Task: estimate the optB86b-vdW result for V3PdHg8 (P4/mmm) (remark: doubtful: the average over energy may be far from the value at the Fermi level itself, and can even change the other way).
Answer: density of states within about 0.4 eV of the Fermi energy 0.754 states/eV per atom

Q: What does r2SCAN meta-GGA give for Ba2FeNbO6 (P4/mmm) (P4/mmm order with 33% unlike pairs) (remark: not the ground state)?
A: The density of states within about 0.4 eV of the Fermi energy is 0.141 states/eV per atom, the spin polarization near the Fermi level is -53.87 % and the largest local spin magnetic moment μ_spin is 4.015 μB.

Q: What does LAK give for C36 Co2Nb?
A: The density of states within about 0.4 eV of the Fermi energy is 1.354 states/eV per atom.

Task: estimate the AM05 result for V4TaHf (R-3m, #166) (remark: doubtful).
Answer: density of states within about 0.4 eV of the Fermi energy 1.472 states/eV per atom

Task: estimate the DFT (PBEsol) result for Al8Cu3Co3Rh2 (Pmm2, #25).
Answer: density of states within about 0.4 eV of the Fermi energy 0.351 states/eV per atom, spin polarization near the Fermi level 3.61 % and largest local spin magnetic moment μ_spin 0.385 μB

Q: What does DFT (PBE) give for TiNbGe2 (Pmmm, #47)?
A: The density of states within about 0.4 eV of the Fermi energy is 0.598 states/eV per atom.

Task: estimate the r2SCAN meta-GGA result for Ta2Nb3V2C7 (R3m, #160).
Answer: density of states within about 0.4 eV of the Fermi energy 0.408 states/eV per atom

When MnPt (P4/mmm) is measured, the ordered moment is 4.3 μB (powder, for Mn, 295 K, neutron diffraction).
Q: What does WC give for CuAu-I-type MnPt (remark: doubtful: the run may have ended in a false, metastable or unconverged electronic or spin state)?
A: The density of states within about 0.4 eV of the Fermi energy is 0.542 states/eV per atom and the largest local spin magnetic moment μ_spin is 3.614 μB.

Q: What does DFT (PBEsol) give for Ni2TaHf2Si3 (Cm, #8) (-0.8% (001) biaxial strain)?
A: The density of states within about 0.4 eV of the Fermi energy is 0.435 states/eV per atom, the strain energy per atom is 2.201 meV/atom and the mean in-plane stress (negative in compression) is -2.963 GPa.

Q: What does DFT-LDA give for cubic perovskite PbMoO3 (Pm-3m)?
A: The density of states within about 0.4 eV of the Fermi energy is 0.432 states/eV per atom.

Task: estimate the rev-vdW-DF2 result for NbWSe4 (P-3m1) (-2.4% biaxial strain in the (0001) plane).
Answer: density of states within about 0.4 eV of the Fermi energy 0.445 states/eV per atom, strain energy per atom 16.62 meV/atom and mean in-plane stress (negative in compression) -5.272 GPa

Task: estimate the DFT (PBEsol) result for InCuAu2 (P3m1, #156).
Answer: density of states within about 0.4 eV of the Fermi energy 0.311 states/eV per atom

Q: What does DFT (PBEsol) give for Cr2Zr3HfN6 (P-3m1, #164)?
A: The density of states within about 0.4 eV of the Fermi energy is 0.399 states/eV per atom, the spin polarization near the Fermi level is 29.22 % and the largest local spin magnetic moment μ_spin is 2.028 μB.

Task: estimate the DFT (PBEsol) result for Re8Ti2ZrHf (P3m1, #156).
Answer: density of states within about 0.4 eV of the Fermi energy 1.004 states/eV per atom

Q: What does GFN1-xTB (tight binding) give for Mo2WNbS8 (Pmm2, #25)?
A: The density of states within about 0.4 eV of the Fermi energy is 0.364 states/eV per atom, the Voigt–Reuss–Hill shear modulus is 24.75 GPa, the VRH-averaged elastic modulus E is 64.54 GPa and the Poisson's ratio (Hill) is 0.304.

Q: What does r2SCAN meta-GGA give for Nb3TaC4 (Pmm2, #25) (+1.2% (100) biaxial strain)?
A: The density of states within about 0.4 eV of the Fermi energy is 0.219 states/eV per atom.

Q: What does PW91 give for NbTaN2 (Cm, #8)?
A: The density of states within about 0.4 eV of the Fermi energy is 0.394 states/eV per atom.

Task: estimate the r2SCAN meta-GGA result for Zr3HfN4 (C2/m, #12) (-2.4% [100] uniaxial strain).
Answer: density of states within about 0.4 eV of the Fermi energy 0.289 states/eV per atom

Task: estimate the DFT (PBE) result for La4Ni3O8 (La438) (I4/mmm, #139) (remark: doubtful).
Answer: density of states within about 0.4 eV of the Fermi energy 0.252 states/eV per atom

Q: What does revTPSS give for Ni4Pt4Ge3Si5 (Pm, #6)?
A: The density of states within about 0.4 eV of the Fermi energy is 0.285 states/eV per atom.

Q: What does DFT-LDA give for Co7Ti4Ge6 (Im-3m, #229) (remark: doubtful)?
A: The density of states within about 0.4 eV of the Fermi energy is 0.650 states/eV per atom.

Q: What does r2SCAN meta-GGA give for Ta6WC7 (C2/m)?
A: The density of states within about 0.4 eV of the Fermi energy is 0.333 states/eV per atom.

Q: What does RPBE give for RuNbSr2O6 (I4/m, #87) (remark: doubtful)?
A: The density of states within about 0.4 eV of the Fermi energy is 0.289 states/eV per atom and the spin polarization near the Fermi level is -64.05 %.

Q: What does DFT (PBEsol) give for VNb2N3 (P-6m2, #187) (+3.6% (0001) biaxial strain)?
A: The density of states within about 0.4 eV of the Fermi energy is 0.265 states/eV per atom, the strain energy per atom is 56.13 meV/atom and the mean in-plane stress (negative in compression) is 23.82 GPa.